First-principles data

We ran PBEsol on InAlPAs in P3m1 and found that its a-axis lattice constant is 4.079 Å, its c lattice constant is 6.695 Å, its ρ is 4.265 g/cm^3, its avg. NN distance rNN is 2.436 Å, its shortest bond length from As to its first coordination sphere is 2.483 Å and its longest As–neighbour distance in the first coordination sphere is 2.633 Å. When C15 HfW2 ([111] axis strained uniaxially by +0.5%) is calculated with PBEsol, the a-axis lattice constant is 7.547 Å, the ρ is 16.88 g/cm^3, the avg. NN distance rNN is 2.818 Å, the shortest bond length from Hf to its first coordination sphere is 3.123 Å, the longest Hf–neighbour distance in the first coordination sphere is 3.281 Å and the mean lateral strain ε_lat is -0.149 %. Experiment gives unstrained HfW2 (Fd-3m) a = 7.599 Å (diffraction). Experiment gives unstrained HfW2 (Fd-3m) a density of 16.8 g/cm³ (approximate). We ran PBEsol on rock-salt TaC in Fm-3m (at 8 GPa) and found that its a-axis lattice constant is 4.406 Å, its ρ is 14.98 g/cm^3, its avg. NN distance rNN is 2.203 Å, its shortest bond length from Ta to its first coordination sphere is 2.203 Å, its longest Ta–neighbour distance in the first coordination sphere is 2.203 Å and its volumetric change is -2.189 %. In the lab, TaC (Fm-3m) at ambient pressure shows a = 4.456 Å. In the lab, TaC (NaCl type, Fm-3m) at ambient pressure shows a density of 14.5 g/cm³ (X-ray density). When ScRh3 in Pm-3m is calculated with PBEsol, the a-axis lattice constant is 3.872 Å, the ρ is 10.12 g/cm^3, the avg. NN distance rNN is 2.738 Å and the average distance d_avg from Rh to the 12 nearest atoms is 2.738 Å. Measurements on it find a = 3.909 Å (diffraction).